Computed values

In3GaTe2Se2 in No. 156, (0001) biaxial strain, ε = +2% by PET-OMAD-S+D3(BJ) (machine-learned potential) => cell volume per atom 29.5 Å³ per atom
PtSeTe in No. 164, P-3m1-ordered, unlike-pair fraction 50% by PBE+D3(BJ) => cell volume per atom 21.8 Å³ per atom
AgCo5Sn2 in No. 6 by LDA => ΔEf 0.13 eV atom⁻¹
GeSi3O8 in No. 65, (010) biaxial strain, ε = -3% by PBEsol+D3(BJ) => calculated energy gap 4.19 eV
rock-salt MgSe in Fm-3m by PBEsol => cell volume per atom 20.2 Å³ per atom
GeSi13 in No. 160 by PET-OMAD-S (machine-learned potential) => cell volume per atom 20.2 Å³ per atom
Mn7Rh2AgO12 in No. 5 by PBE+U => largest atomic spin magnetic moment 4.600 μB
GeS2 in P42/nmc by PBE+D3(BJ) => cell volume per atom 21.9 Å³ per atom; vs expt.: GeS2 (I-42d): volume = 22.88 Å³/atom (diffraction)
Pt3S3Te2Se, 2D form, -1% equibiaxial in-plane strain by PET-OMAD-S (machine-learned potential) => E(ε) − E(0) 1.732 meV atom⁻¹, mean normal membrane stress (tension positive) -0.708 N/m
WC-type molybdenum mononitride in No. 187 by PBE+D3(BJ) => ΔEf -0.43 eV atom⁻¹; vs expt.: MoN (phase not stated): formation enthalpy = -17 kcal/mol
Nb5Fe4Si4 in I4/m by PBE => net magnetic moment μ 0.00 Bohr magnetons per atom
Pb4Sn2Ta2O13 in No. 44 by optB88-vdW => cell volume per atom 14.9 Å³ per atom
AuIn in Pm-3m by PBEsol => ΔEf -0.12 eV atom⁻¹; vs expt.: AuIn (phase not stated): formation enthalpy = -10.8 kcal/mol (298.15 K)
Ga3P2As in P3m1 by WC => lowest optical-branch frequency at the BZ center (negative for an imaginary mode) 59.61 cm^-1
Co10Pd5Ni in No. 6 by RPBE (remark: doubtful: it includes the strain energy of another functional's geometry) => ΔEf 0.08 eV atom⁻¹
Al3V3P8 in No. 146 by PBEsol => ρ_calc 2.711 g/cc, average nearest-neighbor distance 2.274 Å, cell parameter a 11.48 Å, c 7.756 Å, average nearest-neighbor distance at the 3-coordinate P site 2.317 Å